When Ag3Au4Pd2 (Cm, #8) is calculated with r²SCAN+rVV10, the magnetic moment is 0.0 μ_B/atom.

When the GaN(10−10) surface after addition of 2 O and 1 H and removal of 1 N (configuration 552545) is calculated with our DFT code (PBEsol), the total energy change from the initial state is -0.44 eV.

When PtAl2 (C1) under conditions of aluminum richness 0.7 is calculated with our DFT code (PBE, five facets), the dominant facet fraction is 72.1 %, the average work function is 4.22 eV, the spread in work function is 109 meV and the avg. surface stress is -0.952 N/m.

We ran VASP (PBEsol) on 4H-SiC, doped with 10^20.7 cm⁻³ Al, grown at 2200 °C with anion share 0.9 and 10^−4 bar of hydrogen, annealed at 1250 °C (remark: hydrogen from H2 or its compound with the anion, whichever gives it the lower chemical potential) and found that its log10 of the free hole concentration p in cm⁻³ is 20.70, its acceptor ionization energy is 0.160 eV, its log₁₀(solubility/cm⁻³) is 20.69 and its dopant supersaturation is 0.00860 eV.

When CrO4Pb (I41/a, #88) is calculated with r²SCAN+rVV10, the magnetic moment is 0.0 μ_B/atom.

When Hg2CdF6 (I4/mmm) is calculated with r²SCAN+rVV10, the ΔE_f is -1.9 eV per atom.

When NiSnZr half-Heusler is calculated with r²SCAN+rVV10, the calculated E_g is 0.6 eV. In experiments on it, the band gap is 0.46 eV (activation of high-temperature resistivity).

When a (1 0 0)-oriented surface of FeSi-type GaPt is calculated with DFT (r2SCAN), the work function Φ is 4.6 eV.

When Be ZIF with Cl at position 2 and F at 4 and 5 is calculated with our DFT code (PBE-D4), the bulk modulus K is 16.1 GPa, the index of refraction is 1.419 and the DC dielectric constant is 2.26.

We ran VASP (LDA) on 45 nm thick Si layer doped with 4×10²⁰ cm⁻³ As on a substrate with 3×10¹⁷ cm⁻³ B after annealing for 0.001 s at 1250 °C with the interstitial concentration multiplied by 5 and found that its drive-in distance is 2.32 nm, its resistance per square is 122 Ω/sq, its junction steepness is 0.343 nm/decade and its active dopant concentration at the surface is 27.0 10¹⁹ cm⁻³.

When AsNbSi (Cmcm, #63) is calculated with DFT-PBE, the magnetic moment is 0.0 μ_B/atom.

We ran DFT (r2SCAN) on SrZnO2 (Pnma) and found that its calculated density is 5.58 g/cm^3, its energy above the lowest-energy combination of other phases is -13 meV per atom and its cohesive energy (E_coh) is 4.54 eV per atom.